DFT results

DFT (r2SCAN) gives FeCoPt2 (P4/mmm) a bulk modulus of 223 GPa.

DFT (r2SCAN) gives kyanite (Al2SiO5) (P-1) a bulk modulus of 192 GPa. In experiments on it, the bulk modulus is 184 GPa (kyanite, 300 K).

DFT (r2SCAN) gives Y2Mg2Zn15 (R-3m) a bulk modulus of 86 GPa.

DFT (PBEsol) gives V3P2S (P6_3/mmc) a bulk modulus of 190 GPa.

DFT (r2SCAN) predicts that MoTc2C2 (P-6m2) has a bulk modulus of 360 GPa.

DFT (r2SCAN) gives ThAl3C3 (P6_3/mmc) a bulk modulus of 167 GPa.

DFT (r2SCAN) gives MnPtAs (F-43m) a bulk modulus of 126 GPa.

DFT (r2SCAN) gives Cd2Te3O8 (C2) a bulk modulus of 31 GPa.

DFT (r2SCAN) predicts that yttrium monoarsenide (YAs) (P6_3/mmc) has a bulk modulus of 81 GPa.

r2SCAN+rVV10 predicts that Sr4Sn2Se9 (Pbam) has a bulk modulus of 40 GPa.

DFT (r2SCAN) predicts that sodium iodide (NaI) (P6_3/mmc) has a bulk modulus of 17 GPa. In the lab, NaI (Fm-3m) shows a bulk modulus of 17.9 GPa (4.2 K).

DFT (r2SCAN) predicts that Sc12C5S7 (P2/m) has a bulk modulus of 126 GPa.

r2SCAN+rVV10 predicts that In2Se3 (C2) has a bulk modulus of 33 GPa. Experimentally, In2Se3 (beta' (monoclinic, layered), C2/m) has a bulk modulus of 41.7 GPa (powder, synchrotron XRD in diamond anvil cell).

DFT (r2SCAN) gives BeSc2TiO6 (Pnma) a bulk modulus of 191 GPa.

r2SCAN+rVV10 gives Ge3Te2Cl6 (P-3) a bulk modulus of 11 GPa.

DFT (PBEsol) predicts that Hf3Si2N3 (I4/mmm) has a bulk modulus of 215 GPa.

DFT (r2SCAN) predicts that CuAsTeSe (P21/c) has a bulk modulus of 22 GPa.

DFT (r2SCAN) predicts that PdAg (P6_3/mmc) has a bulk modulus of 142 GPa.

r2SCAN+rVV10 gives Mn6Al6Si5 (I4/mmm) a bulk modulus of 168 GPa.

DFT (r2SCAN) gives ScAl3 (R-3m) a bulk modulus of 93 GPa. Experimentally, ScAl3 (L12 ordered cubic, Pm-3m) has a bulk modulus of 91.5 GPa (298 K).

r2SCAN+rVV10 gives MgInAlS4 (Imma) a bulk modulus of 83 GPa.

DFT (r2SCAN) gives Ag2CuTaTe4 (P-42m) a bulk modulus of 24 GPa.

DFT (r2SCAN) predicts that scheelite-type lead molybdenum oxide has a bulk modulus of 76 GPa. In the lab, it shows a bulk modulus of 70.8 GPa (wulfenite, single crystal, 298 K, adiabatic).

DFT (r2SCAN) gives caesium auride (CsAu) (Fm-3m) a bulk modulus of 10 GPa.